Computed values

Task: estimate the DFT-r2SCAN result for NiWTi₂ (Fm3̄m, No. 225).
Answer: net moment 0.00 μB per atom

Q: What does DFT-PBE give for NaScSn (Pnma)?
A: The density is 3.70 g/cm³, the energy above competing phases is 149 meV/atom and the cohesive energy is 3.10 eV/atom.

Q: What does DFT-HSE06 give for RbBr₇ (R3̄m, No. 166)?
A: The computed least direct gap is 2.17 eV.

Q: What does a fit to the RPA's screening (on r²SCAN's bands) give for PbSbO2I (Cmcm)?
A: The inverse range of the screening is 1.26 Å⁻¹.

Task: estimate the DFT-PBE result for V₇S₈ (P3̄m1, No. 164).
Answer: shear modulus 83 GPa and Young's modulus 189 GPa

Task: estimate the DFT-PBE result for Be₄CeN₄ (I4/m, No. 87).
Answer: volume 8.6 Å³ per atom

Q: What does DFT-PBE give for CuScSi (P4/nmm, No. 129)?
A: The volume is 16.1 Å³ per atom.

Q: What does DFT-r2SCAN give for CuAg₃F₆ (P3̄m1, No. 164)?
A: The largest atomic moment is 1.05 μB, the magnetisation is 0.00 T and the lead of parallel spins over the best other order is -29 meV per magnetic atom.

Task: estimate the r²SCAN+D4 result for SeBr₃Cl (I4̄3m, No. 217).
Answer: energy of formation -0.23 eV per atom

Task: estimate the DFT-PBE result for AuPd₂SrSb (P4/nmm, No. 129).
Answer: net moment 0.00 μB per atom

Q: What does r²SCAN+rVV10 give for CsAgSc2S4 (R-3m)?
A: The density is 4.29 g/cm³, the energy above competing phases is 53 meV/atom and the cohesive energy is 4.79 eV/atom.

Q: What does r²SCAN+rVV10 give for Ta₂NiSe₂S₃ (Cmcm, No. 63)?
A: The energy of formation is -0.98 eV per atom.

Task: estimate the DFT-HSE06 result for Pt₃K₂Si₂S₈ (C2/m, No. 12).
Answer: computed band gap 2.79 eV

Q: What does DFT-r2SCAN give for PTeO₃F₃ (Cc, No. 9)?
A: The density is 3.51 g/cm³, the energy above competing phases is 2 meV/atom and the cohesive energy is 4.24 eV/atom.

Task: estimate the DFT-r2SCAN result for VTlK₂O₄ (Ccc2, No. 37).
Answer: volume 18.2 Å³ per atom

Task: estimate the DFT-HSE06 result for Bi₂PdCs₂ (Cmcm, No. 63).
Answer: computed least direct gap 1.25 eV

Task: estimate the r²SCAN+U result for CrNbF6 (I4/m).
Answer: density 3.29 g/cm³ and energy above competing phases 36 meV/atom

Q: What does DFT-r2SCAN give for Li4Sn (R-3m)?
A: The volume is 18.4 Å³ per atom.

Q: What does DFT-PBE give for SrSiF₆ (R3̄m, No. 166)?
A: The density is 3.86 g/cm³, the energy above competing phases is -36 meV/atom and the cohesive energy is 5.12 eV/atom.

Task: estimate the DFT-r2SCAN result for PdSn2 (Pa-3).
Answer: energy of formation -0.21 eV per atom
Experimentally, PdSn2 (I41/acd) has a formation enthalpy of -150 kJ/mol (at 300 K, by direct drop calorimetry).

Q: What does GW (G0W0 from r²SCAN) give for SrAgTeF (P4/nmm) (start: r²SCAN)?
A: The computed band gap is 2.58 eV.

Q: What does DFT-HSE06 give for CsAsTeO6 (P312)?
A: The computed least direct gap is 5.08 eV.

Q: What does DFT-r2SCAN give for Al₃K₄Si₃O₁₂Cl (P4̄3n, No. 218)?
A: The volume is 17.4 Å³ per atom.

Task: estimate the DFT-r2SCAN result for CaNi (Pm-3m).
Answer: net moment 0.10 μB per atom